1. AlSrSiH in P3m1, (11-20) slab, 16.8-Å-thick slab: HSE06 calculated energy gap 1.14 eV [lab value: bulk AlSrSiH (P3m1): optical gap 0.63 eV (at an unstated temperature, by optical absorption)]
2. AgSr₂ in Pnma: LDA calculated energy gap 0.00 eV
3. InSeO₃F in P-1, (010) slab, 12.4-Å-thick slab: PBEsol calculated energy gap 2.51 eV
4. Ba₃Na₃AsSb₂, (10-10)-oriented slab, ~7 Å thick, indexed on the ordered crystal's axes, outermost Ba replaced by Sr: HSE12 calculated energy gap 0.70 eV
5. Ti2InN in P63/mmc, (10-10) surface, 13.2 Å film: HSE06 calculated energy gap 0.00 eV [lab value: bulk Ti2InN (Cr2AlC type, P63/mmc): band gap 0 eV (a metal, no gap)]
6. PbZrF6 in Cmme, (110) surface, 12.5 Å film: HSE06 calculated energy gap 6.74 eV
7. Sn₃Cu₂ in R-3c, (0001) slab, 10.5-Å-thick slab: HSE06 calculated energy gap 0.00 eV
8. potassium oxide in P4₂/mnm: evGW@r2SCAN calculated energy gap 2.41 eV
9. SnHfSc, (100)-oriented slab, t_film ≈ 8 Å, surface ∥ parent {110}_tet, Zr replacing the outermost Sc: HSE12 calculated energy gap 0.00 eV
10. Zn₃SSeTe in Imm2, (100) slab, 8.1-Å-thick slab: rVV10 calculated energy gap 1.38 eV
11. Hf4AuSnN2 in P-6m2: HSE06 calculated energy gap 0.00 eV
12. NbV6Mo2, (001) film, about 9 Å thick (on the ordered crystal's own axes), with Ta for the outermost V: r2SCAN calculated energy gap 0.00 eV
13. manganese disilicide in I4/mmm, (001) slab, 7.3-Å-thick slab: HSE06 calculated energy gap 0.00 eV
14. Al₄YMg, (100)-oriented slab, ~9 Å thick ({11-20} of the parent hexagonal lattice), outermost Mg replaced by Cd: HSE06 calculated energy gap 0.00 eV
15. Al₃CuTi₄ in R3m, (11-20) slab, 7.1-Å-thick slab: HSE06 calculated energy gap 0.00 eV
16. Mn₂YGeSi, (100)-oriented slab, thickness ≈ 8 Å: PBEsol+DMFT calculated energy gap 0.00 eV
17. LuFe2Si2 in I4/mmm, (100) surface, 3.9 Å film: HSE06 calculated energy gap 0.00 eV
18. Sr2Pb2S2TeSe in Pm: mBJ calculated energy gap 2.39 eV
19. AlY₃N₄ in Pm-3m: LC-ωPBE calculated energy gap 5.54 eV
20. NiAuSb in F-43m: LDA calculated energy gap 0.00 eV
21. SnRa₂ in Fm-3m, (110) slab, 9.0-Å-thick slab: SCAN+rVV10 calculated energy gap 0.00 eV
22. Al₂Pt₅Y in I4/mmm, (100) slab, 10.2-Å-thick slab: r2SCAN+SOC calculated energy gap 0.00 eV
23. PtIrSi in F-43m, (110) slab, 6.0-Å-thick slab: HISS+SOC calculated energy gap 0.00 eV
24. Cu₂Ru₃TaTi₄ in R3m, (11-20) slab, 6.5-Å-thick slab: PBEsol calculated energy gap 0.00 eV
25. InZn₂Y₈ in C2/m: HSE06 calculated energy gap 0.00 eV
26. BiSb₃O₂S₄ in Cm: HSE06 calculated energy gap 1.39 eV
27. AuHf₆As₂ in P-62m: PBEsol calculated energy gap 0.00 eV
28. NiPd₂Ge₄ in R-3m, (11-20) slab, 7.7-Å-thick slab: HSE12s calculated energy gap 0.00 eV
29. Al₂Ni₃Co₂ in C2/m, (110) slab, 9.8-Å-thick slab: HSE06 calculated energy gap 0.00 eV
30. Zr₅CaN₆, (010)-oriented slab, around 15 Å thick, {110} surface in the parent cubic setting, substitutional As on the outermost N sites: HSE06 calculated energy gap 0.00 eV
31. cadmium iodide in P-3m1, 2D form, 3-layer-thick film: HSE03 calculated energy gap 3.13 eV [lab value: bulk CdI2 (phase not stated): band gap 3.48 eV]
32. CsC8 in P6/mmm, (10-10) surface, 12.9 Å film: PBEsol calculated energy gap 0.00 eV [lab value: bulk CsC8 (phase not stated): band gap 0 eV (a metal, no gap)]